Simulation summary

Task: estimate the RPBE result for Nd2Ti2O7 (space group P21).
Answer: lattice constant a 7.719 Å, lattice constant b 5.590 Å, lattice constant c 13.556 Å and cell angle β 98.31 degrees
In experiments on it, a = 7.675, b = 5.466, c = 13.005 Å (monoclinic layered perovskite, ceramic, X-ray diffraction, on the paper's own axes).

Q: What does revTPSS give for C15 ZrZn2 (space group Fd-3m)?
A: The lattice constant a is 7.289 Å.
In the lab, it shows a = 7.381 Å (MgCu2 type).

Q: What does AM05 give for double perovskite barium zinc tungstate?
A: The lattice constant a is 8.098 Å.
Measurements on Ba2ZnWO6 (Fm-3m) find a = 8.118 Å (powder XRD).

Task: estimate the r²SCAN result for orthorhombic NiLa3 (space group Pnma, no. 62).
Answer: lattice constant a 7.121 Å, lattice constant b 10.279 Å and lattice constant c 6.694 Å

Q: What does DFT-LDA give for cooperite (platinum(II) sulfide)?
A: The lattice constant a is 3.445 Å and the lattice constant c is 6.048 Å.
When it is measured, a = 3.469, c = 6.109 Å (tetragonal, B17).

Task: estimate the HSE result for defect chalcopyrite mercury gallium selenide.
Answer: lattice constant a 5.814 Å and lattice constant c 10.915 Å
As measured, it has a = 5.7 Å.

Task: estimate the GGA-PBE result for tetragonal triuranium silicide (U3Si) (space group I4/mcm, no. 140).
Answer: lattice constant a 6.009 Å and lattice constant c 8.522 Å
As measured, it has a = 6.029, c = 8.697 Å (U3Si type, body-centered tetragonal).

Task: estimate the GGA-PBE result for cubic magnesium plumbide (Mg2Pb) (space group Fm-3m, no. 225).
Answer: lattice constant a 6.921 Å
Experimentally, it has a = 6.82 Å (fluorite type (C1)).

Q: What does GGA-PBE give for tetragonal BTO?
A: The lattice constant a is 3.985 Å and the lattice constant c is 4.202 Å.
As measured, it has a = 3.99, c = 4.04 Å (tetragonal perovskite).

Task: estimate the r²SCAN result for α-calcium silicon nitride.
Answer: lattice constant a 5.116 Å, lattice constant b 10.188 Å and lattice constant c 14.787 Å
Experimentally, CaSiN2 (Pbca) has a = 5.123, b = 10.207, c = 14.823 Å (150 K, diffraction, on the paper's own axes).

Q: What does HSE give for 211 MAX phase AlNb2C?
A: The lattice constant a is 3.107 Å and the lattice constant c is 13.821 Å.
In the lab, it shows a = 3.107, c = 13.888 Å (polycrystal, aluminium-poor samples).

Task: estimate the rVV10 result for CdI2-type VCl2 (space group P-3m1).
Answer: lattice constant a 3.545 Å and lattice constant c 5.789 Å
In experiments on it, a = 3.6, c = 5.83 Å (CdI2 type, X-ray powder diffraction).

Q: What does r2SCANh give for perovskite KMgF3 (space group Pm-3m)?
A: The lattice constant a is 3.971 Å.
When KMgF3 (Pm-3m) is measured, a = 4.01 Å (perovskite, cubic or pseudocubic cell).

Q: What does r2SCAN+D4 give for Ce2O3 (space group P-3m1)?
A: The lattice constant a is 3.864 Å and the lattice constant c is 6.043 Å.
As measured, it has a = 3.89 Å (hP5).

Q: What does rev-vdW-DF2 give for CdI2-type germanium diiodide (space group P-3m1, no. 164)?
A: The lattice constant a is 4.240 Å and the lattice constant c is 6.878 Å.
Measurements on it find a = 4.249, c = 6.833 Å (hexagonal, single crystal).

Q: What does vdW-DF3-opt2 give for K2EuSiSe5 (space group P21/c)?
A: The lattice constant a is 11.622 Å, the lattice constant b is 9.750 Å, the lattice constant c is 8.760 Å and the cell angle β is 90.52 degrees.

Q: What does RPBE give for orthorhombic chromium(II) orthosilicate (Cr2SiO4) (space group Fddd, no. 70)?
A: The lattice constant a is 5.769 Å, the lattice constant b is 10.391 Å and the lattice constant c is 11.147 Å.
Measurements on Cr2SiO4 (Fddd) find a = 5.701, b = 9.585, c = 11.165 Å (diffraction, on the paper's own axes).

Q: What does vdW-DF-cx give for monoclinic cesium bismuth telluride (CsBi4Te6) (space group C2/m, no. 12)?
A: The lattice constant a is 51.653 Å, the lattice constant b is 4.382 Å, the lattice constant c is 14.398 Å and the cell angle β is 101.51 degrees.
Experiment gives it a = 51.92, b = 4.402, c = 14.512 Å (single crystal, 293 K, single-crystal X-ray diffraction, on the paper's own axes).

Task: estimate the HSE06+D3 result for rhombohedral nickel carbonate (NiCO3) (space group R-3c, no. 167) (remark: D3 may have made this false).
Answer: lattice constant a 4.581 Å and lattice constant c 14.643 Å
Measurements on it find a = 4.598, c = 14.723 Å (diffraction).

Q: What does PBE0 give for orthorhombic TiYO3?
A: The lattice constant a is 5.700 Å, the lattice constant b is 7.590 Å and the lattice constant c is 5.318 Å.
Experimentally, it has a = 5.672 Å (295 K, X-ray diffraction, on the paper's own axes).

Task: estimate the LAK result for tetragonal lithium aluminum oxide (LiAlO2) (space group P4_12_12, no. 92).
Answer: lattice constant a 5.183 Å and lattice constant c 6.244 Å
In the lab, it shows a = 5.168, c = 6.256 Å (single crystal, 298 K, single-crystal neutron diffraction).

Q: What does vdW-DF3-opt2 give for orthorhombic Sn2BaS5 (space group Pccn, no. 56)?
A: The lattice constant a is 6.701 Å, the lattice constant b is 10.696 Å and the lattice constant c is 11.234 Å.
When it is measured, a = 6.674, b = 10.607, c = 11.394 Å (293 K, diffraction, on the paper's own axes).

Q: What does revPBE give for monoclinic V4Ba3O13 (space group C2/c, no. 15) (remark: it relaxed far from the starting structure)?
A: The lattice constant a is 15.839 Å, the lattice constant b is 9.374 Å, the lattice constant c is 10.500 Å and the cell angle β is 108.48 degrees.
Measurements on it find a = 16.107, b = 8.949, c = 10.171 Å (powder XRD, on the paper's own axes).

Q: What does r2SCANh give for α-IrV?
A: The lattice constant a is 5.726 Å, the lattice constant b is 6.741 Å and the lattice constant c is 2.815 Å.
In the lab, it shows a = 5.791, b = 6.756, c = 2.796 Å (diffraction, on the paper's own axes).